DFT results

Q: What does DFT-PBE give for ordered Ge0.5Si0.5C (space group R3m)?
A: The G_Hill is 164.7 GPa, the Hill-averaged Young's modulus is 383.9 GPa, the c11 is 440.3 GPa, the c12 is 83.22 GPa and the c13 is 51.02 GPa.

Q: What does mBJ give for ordered Sc0.5In0.5N (space group R-3m)?
A: The calculated electronic band gap is 2.8 eV.

Q: What does optB86b-vdW give for Zr2S3Se (space group Cm) (remark: doubtful: it includes the strain energy of another functional's geometry)?
A: The ΔH_f is -1.5 eV atom⁻¹.

Q: What does r²SCAN+D3(BJ) give for BaI2 (space group P-62m)?
A: The calculated minimum vertical band gap is 3.432 eV.

Task: estimate the HSE06@PBE result for AlLu4LiSe8 (space group F-43m).
Answer: calculated electronic band gap 1.5 eV

Task: estimate the SevenNet-0 (machine-learned potential) result for AlVLa2O6 (space group P4/mmm).
Answer: frequency of the lowest Γ-point optical mode (negative values denote imaginary frequencies) 11.69 1/cm

Q: What does SevenNet-0 (machine-learned potential) give for Cd3Y (space group Fm-3m)?
A: The atomic volume is 23 Å3/atom.
In experiments on it, the volume is 25.45 Å³/atom (diffraction).

Task: estimate the GFN1-xTB (tight binding) result for MoW2TaS8 (space group P-6m2) (-0.5% biaxial strain in the (0001) plane).
Answer: average DOS within approximately ±0.4 eV of the Fermi level 0.242 states/eV per atom, strain energy per atom 0.550 meV atom⁻¹ and mean in-plane normal stress in the tension-positive convention -1.097 GPa

Q: What does DFT-r2SCAN give for Nb2W (space group P-3m1) (+1% biaxial strain in the (0001) plane) (remark: doubtful)?
A: The ⟨v_F⟩ is 4.897 10⁵ m/s.

Q: What does PBE+D3(BJ) give for AlCuCl2Br2 (space group Cm) (+2% uniaxial strain along [010], other dimensions held)?
A: The average distance from each atom to its closest neighbor is 2.384 Å, the shortest Cl–neighbor distance in the first coordination shell is 2.249 Å and the d_max from Cl to its first coordination shell is 2.389 Å.

Q: What does DFT-PBE give for ReMgSr2O6 (space group Fm-3m)?
A: The average DOS within approximately ±0.2 eV of the Fermi level is 0.374 states/eV per atom, the degree of spin polarisation around E_F is 75.20 %, the G_Hill is 75.04 GPa, the Hill-averaged Young's modulus is 189.1 GPa, the c11 is 225.2 GPa and the c12 is 84.45 GPa.

Q: What does DFT-r2SCAN give for Ag2CuAl9 (space group P4/mmm) (+2.4% biaxial strain in the (001) plane, other dimensions held)?
A: The average distance from each atom to its closest neighbor is 2.831 Å, the shortest Ag–neighbor distance in the first coordination shell is 2.885 Å and the d_max from Ag to its first coordination shell is 2.895 Å.